Compound, Symmetry, System, expt., Method, Remark, Result
Sr2Zn2Al, No. 71, -, -, DFT-LDA, doubtful: it includes the strain energy of another functional's geometry, energy of formation -0.23 eV per atom
Nb3Ru2Cu, No. 123, -, -, HSE, -, density of states within about 0.2 eV of the Fermi level 0.739 states/eV per atom
FrTl2NbS4, I-42m, +1.6% uniaxial strain along [110], -, r²SCAN, -, lowest optical phonon at the zone centre (negative if imaginary) 23.63 cm⁻¹; mean electronic relative permittivity 5.038; long-wavelength refractive index (mean over directions) 2.245
Ag2InGaO4, No. 51, -, -, r²SCAN, -, mean electron mass 0.32 electron masses
Cd2OSe, No. 62, -, -, PBE0-1/3, -, calculated smallest direct gap 1.584 eV
TaGa, No. 11, -, -, PET-MAD-S 1.6 (machine-learned potential), -, highest zone-centre vibration of the computed cell 283.2 cm⁻¹
MnCoRhSn, No. 47, -, "MnCoRhSn (F-43m): saturation moment per atom 1.208 μB (5 K, SQUID magnetometry)", PBEsol+SOC, -, net moment 1.20 μB per atom
Cs4AuBr3, No. 65, -, -, GGA-PBEsol, -, bulk modulus 12 GPa